Computed values

Within r²SCAN+rVV10, Te2TlY (R-3m, #166) (for T = 300 K) is found to have a lattice thermal conductivity (a) of 1.4 W/(m K), a lattice thermal conductivity (b) of 1.4 W/(m K) and a lattice thermal conductivity (c) of 1.3 W/(m K).

Within r²SCAN+rVV10, Cu2ScTe4Y (P2/m, #10) (for T = 300 K) is found to have a lattice thermal conductivity of 1.8 W/(m K), an isotopically pure lattice thermal conductivity of 1.9 W/(m K), a lattice thermal conductivity in 100 nm grains of 1.3 W/(m K), a lattice thermal diffusivity of 1.2 mm²/s, an isochoric heat capacity of 1.50 MJ/(m³ K) and a heat capacity weighted anharmonic linewidth percent of frequency of 4.0.

Within r²SCAN, palmierite-type Ba3O8P2 (for T = 600 K) is found to have a lattice thermal conductivity (a) of 0.99 W/(m K), a lattice thermal conductivity (b) of 0.99 W/(m K) and a lattice thermal conductivity (c) of 1.1 W/(m K).

MnAl2Se2S2 (C2) (at 600 K) was studied in r²SCAN, where its lattice thermal conductivity (a) equals 3.3 W/(m K), its lattice thermal conductivity (b) equals 4.2 W/(m K) and its lattice thermal conductivity (c) equals 3.4 W/(m K).

AgCrO2 (P2/c, #13) (for T = 300 K) was studied in r²SCAN+U, where its lattice thermal conductivity (a) equals 42 W/(m K), its lattice thermal conductivity (b) equals 41 W/(m K) and its lattice thermal conductivity (c) equals 41 W/(m K).

Within r²SCAN, CaO4Rh2 (Pnma, #62) (for T = 300 K) is found to have a lattice thermal conductivity (a) of 7.5 W/(m K), a lattice thermal conductivity (b) of 26 W/(m K) and a lattice thermal conductivity (c) of 11 W/(m K).

Within r²SCAN+rVV10, Cs3RbK2Bi2 (P3m1) (at 300 K) is found to have a lattice thermal conductivity of 0.42 W/(m K), an isotopically pure lattice thermal conductivity of 0.42 W/(m K), a lattice thermal conductivity in 100 nm grains of 0.35 W/(m K), a lattice thermal diffusivity of 0.51 mm²/s, an isochoric heat capacity of 0.81 MJ/(m³ K) and a heat capacity weighted anharmonic linewidth percent of frequency of 5.0.

hexagonal O2SY2 (P-3m1, #164) (for T = 600 K) was studied in r²SCAN, where its lattice thermal conductivity (a) equals 8.1 W/(m K), its lattice thermal conductivity (b) equals 8.1 W/(m K) and its lattice thermal conductivity (c) equals 5.9 W/(m K).

Within r²SCAN, BeCu2S4Sn (I-42m, #121) (for T = 600 K) is found to have a lattice thermal conductivity of 3.2 W/(m K), an isotopically pure lattice thermal conductivity of 3.2 W/(m K), a lattice thermal conductivity in 100 nm grains of 1.9 W/(m K), a lattice thermal diffusivity of 1.5 mm²/s, an isochoric heat capacity of 2.18 MJ/(m³ K) and a heat capacity weighted anharmonic linewidth percent of frequency of 5.4.

In2O3 (Pbcn) (at 300 K) was studied in r²SCAN, where its lattice thermal conductivity equals 12 W/(m K), its isotopically pure lattice thermal conductivity equals 12 W/(m K), its lattice thermal conductivity in 100 nm grains equals 6.3 W/(m K), its lattice thermal diffusivity equals 4.4 mm²/s, its isochoric heat capacity equals 2.68 MJ/(m³ K) and its heat capacity weighted anharmonic linewidth percent of frequency equals 1.9. Experimentally, In2O3 (Ia-3) has a thermal conductivity of 15 W/(m K) (single crystal, 300 K).

Within r²SCAN, S3ScY (Pnma, #62) (for T = 300 K) is found to have a lattice thermal conductivity (a) of 2.7 W/(m K), a lattice thermal conductivity (b) of 2.1 W/(m K) and a lattice thermal conductivity (c) of 1.9 W/(m K).

GeO4Sr2 (Pna21, #33) (for T = 300 K) was studied in r²SCAN, where its lattice thermal conductivity equals 1.4 W/(m K), its isotopically pure lattice thermal conductivity equals 1.4 W/(m K), its lattice thermal conductivity in 100 nm grains equals 1.2 W/(m K), its lattice thermal diffusivity equals 0.63 mm²/s, its isochoric heat capacity equals 2.23 MJ/(m³ K) and its heat capacity weighted anharmonic linewidth percent of frequency equals 3.7.